First-principles data

According to OFR2, CuAl2-type FeGe2 (+0.8% biaxial strain in the (110) plane) has a computed bandgap energy of 0.00 eV. In experiments on unstrained FeGe2 (I4/mcm), the band gap is 0 eV (metallic, no gap).
According to GGA-PBEsol, Hf2C in Fd-3m has a computed bandgap energy of 0.00 eV.
At the TASK level, Ca2Pb in Fm-3m, No. 225 shows a computed bandgap energy of 1.38 eV. Measurements on Ca2Pb (phase not stated) find a band gap of 0.46 eV (298 K, from conductivity slope or optical absorption edge, not stated which).
At the TM level, MnGa in Cmcm, No. 63 (+2.4% shear strain between [100] and [010]) shows a computed bandgap energy of 0.00 eV.
At the HSE level, Rb2VF4 in I4/mmm shows a computed bandgap energy of 3.22 eV.
According to LAK, MgPtPd2 in P4/mmm, No. 123 (-2% biaxial strain in the (001) plane) has a computed bandgap energy of 0.00 eV.
At the GW (G₀W₀@r2SCAN) level, spinel MgIn2Se4 shows a computed bandgap energy of 1.96 eV.
At the HSE06+D3(BJ) level, InGaTe2 in P3m1 (-2.4% biaxial strain in the (0001) plane) shows a computed bandgap energy of 0.91 eV.
According to PBEsol+DMFT, In2NbVO8 in P2, No. 3 has a computed bandgap energy of 2.83 eV.
At the TPSSh level, ordered Zn0.5Hg0.5Se in Cm, No. 8 (+2% uniaxial strain along [001]) shows a computed bandgap energy of 0.65 eV.
According to evGW0@r2SCAN, ordered Ba2SeBr0.5Cl1.5 in Cm, No. 8 has a computed bandgap energy of 5.16 eV.
At the GGA-PBEsol level, RaSrBr4 in R-3m shows a computed bandgap energy of 4.08 eV.
According to HSE, orthorhombic LaGaO3 in Pnma has a computed bandgap energy of 5.50 eV. Experiment gives it a band gap of 4.4 eV (orthorhombic perovskite).
At the HSE level, PbGe3Si in Imm2, No. 44 (-1.5% uniaxial strain along [010]) shows a computed bandgap energy of 0.00 eV.
According to revTPSS, Zr2Al in I4/mmm, No. 139 (on the lattice of Ti2Al) has a computed bandgap energy of 0.00 eV. Measurements on unstrained Zr2Al (phase not stated) find a band gap of 0 eV (metallic, no gap).
At the HSE level, kesterite-type Cu2ZnSnSe4 (at 6 GPa) shows a computed bandgap energy of 0.99 eV. Experiment gives Cu2ZnSnSe4 (I-4) at ambient pressure a band gap of 1.0 eV (direct).
According to HSE, B3N2As in P3m1, No. 156 (on the lattice of B3N2P) has a computed bandgap energy of 0.00 eV.
At the LDA (VWN) level, InGeTe2 in R-3m, No. 166 (-0.5% uniaxial strain along [1-100]) shows a computed bandgap energy of 0.00 eV.
At the B3PW91 level, TiSi2C3 in P3m1, No. 156 shows a computed bandgap energy of 2.37 eV.
According to HSE, NaLi3Sr2O4 in Cm has a computed bandgap energy of 5.10 eV.
At the r2SCAN+rVV10 level, Pb2Sb2O7 in Imma, No. 74 shows a computed bandgap energy of 2.33 eV.
At the LDA level, ordered Sn0.5Ge0.5Se0.5Te0.5 in Pm, No. 6 (remark: doubtful: the gap is so narrow that the bands may be crossed or inverted) shows a computed bandgap energy of 0.08 eV.
At the HISS level, Ge5Si2C in P3m1, No. 156 shows a computed bandgap energy of 0.00 eV.
At the r2SCAN+SOC level, hexagonal WC in P-6m2, No. 187 (-3% biaxial strain in the (11-20) plane) shows a computed bandgap energy of 0.00 eV. As measured, unstrained WC (P-6m2) has a band gap of 0 eV (a metal, no gap).